Simulation summary

Formula; Space group; Case; lab value; Theory; Remark; Result
InSb; Pa-3; -; InSb (F-43m): highest zone-centre phonon = 184.8 cm⁻¹; revPBE; without LO-TO splitting; maximum zone-center phonon frequency (no LO-TO splitting) 155 1/cm
TiSiO4; F-43m; -; -; GGA-PBE; -; "a 7.949 Å; theoretical density 1.851 g/cm^3; mean nearest-neighbour distance 1.662 Å"
Ta2NbWSe8; P-1; -; -; r²SCAN; -; density of states within about 0.4 eV of the Fermi energy 0.588 states/eV per atom
MoVN2; P4/mmm; at 20 GPa; -; GGA-PBE; -; avg. Fermi velocity v_F 4.676 10⁵ m/s
Pt2GeSi; #26; in the unit cell of Ni2GeSi; -; MS2; -; density of states within about 0.2 eV of the Fermi energy 0.207 states/eV per atom
GaIn2P3; #44; ε_[010] = -0.8%, uniaxial; -; GGA-PBEsol; -; CBM effective mass 0.07 m₀
InTlSeTe; #46; ε_biax = +2% in the (010) plane; -; PET-OMAD-S (machine-learned potential); -; "strain energy per atom 3.638 meV/atom; mean in-plane stress (negative in compression) 0.951 GPa"
TaK2SbO6; #225; -; -; GGA-PBE; -; "min. optical phonon freq. at Γ (imag. as negative) 144.2 1/cm; average ε_∞ 4.601; n_∞ (orientational average) 2.145; n_e − n_o 0.000"
FeLuLa2O6; #123; under 5 GPa; -; GGA-PBEsol; -; total magnetic moment per atom 0.27 Bohr magnetons per atom
MoSeTe; #11; ε_biax = -1.6% in the (001) plane; -; PBE+D3(BJ); -; "largest Mo–ligand distance in the first coordination shell 2.819 Å; strain component in the direction normal to (001) 2.268 %"
LaBiFe2O6; R3; +0.8% biaxial strain in the (0001) plane; -; r²SCAN; -; total magnetic moment per atom 1.00 Bohr magnetons per atom
Cu6S5Se; #156; -; -; MACE-MPA-0 (machine-learned potential); -; min. optical phonon freq. at Γ (imag. as negative) 30.70 1/cm
BiAgI4; #74; +3% [100]/[001] shear strain; unstrained BiAgI4 (rudorffite, hexagonal setting, R-3m): band gap = 1.72 eV (powder, UV-vis diffuse reflectance); vdW-DF; -; theoretical E_g 1.02 eV
GeSn3O8; #71; -; -; GGA-PBEsol; -; theoretical E_g 0.97 eV
SiGe5N8; #6; ε_biax = +2.4% in the (001) plane; -; GGA-PBEsol; -; "a 8.199 Å; lattice constant b 3.141 Å; length of lattice vector c 7.948 Å; theoretical density 4.763 g/cm^3; mean nearest-neighbour distance 1.829 Å; min. Si–1NN distance 1.744 Å"
Re3Al; #166; -; -; BLYP; -; "density of states within about 0.2 eV of the Fermi energy 0.754 states/eV per atom; avg. Fermi velocity v_F 4.649 10⁵ m/s"
Zr2CaSrO6; #99; -; -; r²SCAN; -; cell volume per atom 14.3 Å³/atom
Sb2Te3; #166; ε_biax = -1.5% in the (0001) plane; unstrained Sb2Te3 (rhombohedral, R-3m): highest zone-centre phonon = 165 cm⁻¹ (Raman spectroscopy); CHGNet 0.3.0+D3(BJ) (machine-learned potential); without LO-TO splitting; maximum zone-center phonon frequency (no LO-TO splitting) 125 1/cm
Sn2GeSi; #160; ε_[0001] = -3%, uniaxial; -; LDA; -; "density of states within about 0.2 eV of the Fermi energy 0.182 states/eV per atom; strain energy per atom 7.711 meV/atom; applied uniaxial stress (σ > 0 for tension) -2.848 GPa"
1T-PtTe2; -; -; -; PBE+D3(BJ); -; min. optical phonon freq. at Γ (imag. as negative) 103.2 1/cm
PbNiCoMn; #216; -; -; GGA-PBE; without LO-TO splitting; maximum zone-center phonon frequency (no LO-TO splitting) 196 1/cm
ZrHfN2; #187; -; -; PET-OMAD-S (machine-learned potential); -; formation energy -1.93 eV per atom
In5Y2N7; #166; -; -; LDA; -; CBM effective mass 0.13 m₀
ZnMgO2; #166; ε_biax = -3% in the (0001) plane; ZnMgO2 (alloy, P63mc): band gap = 4.5 eV (film); BLYP; -; theoretical minimum direct energy gap 2.889 eV